{"formula": "ZrRuN", "sg": "P4/nmm", "xc": "DFT-PBEsol", "E_f [eV atom⁻¹]": -1.10}
{"formula": "wurtzite MgSe", "case": "+2% biaxial (0001) strain at constant perpendicular cell length", "xc": "DFT-PBEsol", "computed smallest direct gap [eV]": 2.285, "lab value": "unstrained MgSe (zinc blende, F-43m): band gap 4.05 eV (300 K)"}
{"formula": "Ba2Al3GaTe8", "sg": "P-42m", "xc": "DFT-PBEsol", "volume [Å³/atom]": 33.9}
{"formula": "Be2CuGaTe4", "sg": "I-42m", "xc": "DFT-r2SCAN", "volume [Å³/atom]": 24.9}
{"formula": "Al2S3", "sg": "Pbcn", "case": "with the lattice vectors of Ga2S3", "xc": "DFT-HSE06", "computed smallest direct gap [eV]": 3.682, "lab value": "unstrained Al2S3 (P61): band gap 4.1 eV"}
{"formula": "ZrPt3S8", "sg": "P-3m1", "xc": "HSE06+D3(BJ)", "computed electronic band gap [eV]": 1.22}
{"formula": "InBrI2", "sg": "P-1", "xc": "DD-r²SCANH", "computed electronic band gap [eV]": 4.27}
{"formula": "AuBiTe2", "sg": "R-3m", "xc": "DFT-r2SCAN", "E_f [eV atom⁻¹]": -0.08}
{"formula": "Sc5C", "sg": "R-3m", "xc": "SG4", "volume [Å³/atom]": 20.9}
{"formula": "CsLaSeTe", "sg": "R3m", "xc": "DFT (LDA)", "CBM effective mass [mₑ]": 0.50}
{"formula": "Cd3SnTe4", "sg": "I-42m", "xc": "DFT-r2SCAN", "volume [Å³/atom]": 37.9}
{"formula": "RbZnP", "sg": "P6_3/mmc", "case": "with the lattice vectors of KZnP", "xc": "DFT-PBEsol", "computed electronic band gap [eV]": 0.85}
{"formula": "MgSc2HfO6", "sg": "R-3", "xc": "HSE06+BSE", "binding energy of the lowest zero-momentum exciton [eV]": 0.922, "lowest dipole-allowed exciton energy [eV]": 5.601, "index of refraction n at a wavelength of 589 nm accounting for electron-hole attraction": 2.068}
{"formula": "NiCu4", "sg": "I4/m", "case": "with the lattice vectors of PdCu4", "xc": "DFT-r2SCAN", "mean nearest-neighbour distance [angstrom]": 2.568, "mean distance between the nickel site and the 12 closest atoms [angstrom]": 2.580}
{"formula": "RbTaF3", "sg": "Pm-3m", "xc": "rMGGAC", "mean density of states in a window of roughly ±0.2 eV centred on EF [states/eV per atom]": 1.122}
{"formula": "In6AlN7", "sg": "I-4m2", "xc": "PET-MAD-S 1.6 (machine-learned potential)", "E_f [eV atom⁻¹]": -0.30}
{"formula": "As2Se2IBr", "sg": "Pm", "xc": "r²SCAN+D3(BJ)", "volume [Å³/atom]": 28.5}
{"formula": "MoSi2-type Au2Al", "case": "+2% equibiaxial strain in (110)", "xc": "DFT-PBEsol", "mean density of states in a window of roughly ±0.2 eV centred on EF [states/eV per atom]": 0.229, "average band velocity magnitude at EF [10⁵ m/s]": 11.73, "average in-plane stress (tensile positive) [GPa]": 2.961}
{"formula": "YHfB4", "sg": "P6/mmm", "xc": "PET-OMat-S (machine-learned potential)", "arithmetic mean of the Voigt and Reuss shear moduli [GPa]": 198.8, "Hill-averaged Young's modulus [GPa]": 445.9, "single-crystal elastic constant C11 [GPa]": 473.8, "single-crystal elastic constant C12 [GPa]": 27.68, "single-crystal elastic constant C13 [GPa]": 97.51, "single-crystal elastic constant C33 [GPa]": 376.2}
{"formula": "Rb4TeHI", "sg": "I4mm", "xc": "DFT-PBEsol", "E_f [eV atom⁻¹]": -0.94}
{"formula": "tetragonal YNbO4", "case": "+1.6% equibiaxial strain in (001)", "xc": "PBE0", "computed electronic band gap [eV]": 6.18, "lab value": "YNbO4 (C2/c): optical gap 4.4 eV (at an unstated temperature, from Tauc plots of transmittance, on a single crystal)"}
{"formula": "LaOH", "sg": "R-3m", "case": "on the lattice of AcOH", "xc": "DFT-PBEsol", "remark": "without LO-TO splitting", "highest Γ-point phonon frequency [cm^-1]": 722}
{"formula": "Sc6Pd4AlIn", "sg": "I4/mmm", "xc": "DFT-PBEsol", "mean density of states in a window of roughly ±0.4 eV centred on EF [states/eV per atom]": 0.714}
{"formula": "CsYIn2I4Br2", "sg": "P1", "case": "under uniaxial strain of +1% in the [001] direction", "xc": "DFT-HSE06", "computed smallest direct gap [eV]": 3.092}